First-principles data

LDA predicts that the (001) surface of GeSiN2O (P21) (4.8 Å film) has an ionization potential of 6.88 eV.
PBEsol gives the (11-20) surface of MgCdZn2S4 (P3m1) (5.9 Å thick) an ionization potential of 6.12 eV.
LDA gives the (11-20) surface of GaAl3AsSb3 (R3m) (4.3 Å thick) an ionization potential of 5.24 eV.
HSE06@PBE predicts that the (100) surface of HgZn2S2Se (Imm2) (3.9 Å film) has an ionization potential of 6.50 eV.
LDA predicts that a nanosheet of boron nitride (P-6m2) (number of layers: 5) has an ionization potential of 6.03 eV.
PBEsol gives a nanosheet of Ga3Te2Se an ionization potential of 5.13 eV.
rev-vdW-DF2 predicts that the (11-20) surface of Al3InAsSb3 (R3m) (4.3 Å thick) has an ionization potential of 4.36 eV.
PBEsol predicts that the (11-20) surface of GaAlPAs (P3m1) (3.9 Å film) has an ionization potential of 5.73 eV.
HSE06@PBE predicts that the (110) surface of K2RbCl3 (I4/mmm) (9.5 Å thick) has an ionization potential of 7.15 eV.
TPSS predicts that the (010) surface of Ge2STe (Cm) (10.0 Å thick) has an ionization potential of 4.66 eV.
Measurements on CsCl (Pm-3m) find an ionisation energy of 7.71 eV (photoelectric threshold). HSE06@PBE gives the (110) surface of caesium chloride (Pm-3m) (14.0 Å thick) an ionization potential of 6.45 eV.
PBE+D4 gives the (110) surface of B1 lithium hydride (9.8 Å thick) an ionization potential of 4.25 eV.
PBE gives the (11-20) surface of Lu2PBi (R-3m) (4.0 Å thick) an ionization potential of 4.38 eV.
rev-vdW-DF2 gives a nanosheet of thallium monofluoride-I (number of layers: 2) an ionization potential of 5.83 eV.
As measured, SnSe (orthorhombic (GeS-type, Pnma)) has an ionisation energy of 4.92 eV ((100) face, XPS secondary cut-off). PBE predicts that a nanosheet of α-stannous selenide (number of layers: 4) has an ionization potential of 4.28 eV.
PBE predicts that a nanosheet of Hf3SeS5 (P31m) (number of layers: 2) (remark: doubtful) has an ionization potential of 6.30 eV.
PW91 predicts that a neutral Hf vacancy in a sheet of HfSSe (36-atom cell) has an ionization potential of 6.29 eV.
r²SCAN+D4 gives the (111) surface of diamond (carbon) (hydrogen-terminated film, 8.2 Å thick) an ionization potential of 3.73 eV.
PBEsol gives the (010) surface of TiGeO4 (Cmmm) (9.6 Å thick) an ionization potential of 7.47 eV.
HSE06@PBE gives a (001) surface slab of caesium iodide (thickness ≈ 12 Å, K substituted for the outermost Cs) an ionization potential of 6.35 eV.
PBE0@PBE predicts that a sheet of SnZrF6 (P2/c) (2 layers) has an ionization potential of 7.47 eV.
r2SCAN gives the (11-20) surface of aluminum(III) oxide (R3m) (6.0 Å thick) an ionization potential of 6.92 eV.
r2SCAN predicts that the (11-20) surface of 2H-aluminum monophosphide (15.5 Å thick) has an ionization potential of 5.97 eV.
r2SCAN predicts that the (100) surface of CuBiOTe (P4/nmm) (4.1 Å thick) has an ionization potential of 3.85 eV.
PBE gives the (0001) surface of corundum-type gallium sesquioxide (4.5 Å thick) an ionization potential of 6.17 eV.
HSE06@PBE predicts that the (11-20) surface of hexagonal diyttrium dioxide sulfide (P-3m1) (7.6 Å thick) has an ionization potential of 5.33 eV.
PBEsol predicts that the (11-20) surface of cadmium tin diphosphide (P3m1) (6.2 Å thick) has an ionization potential of 5.30 eV.
PBEsol predicts that a (11-20) surface slab of thallium bismuth ditelluride (thickness ≈ 11 Å, Sb substituted for the outermost Bi) has an ionization potential of 4.40 eV.
PBEsol gives the (100) surface of In3PAsSb (Imm2) (4.4 Å thick) an ionization potential of 4.73 eV.
PBE predicts that a nanosheet of Sb2SSeTe (remark: doubtful) has an ionization potential of 5.75 eV.
LDA predicts that a (100) surface slab of tin(IV) oxide (≈7-Å-thick layer) has an ionization potential of 8.32 eV.
PBEsol gives the (010) surface of In2GaPAs2 (Imm2) (6.2 Å thick) an ionization potential of 4.88 eV.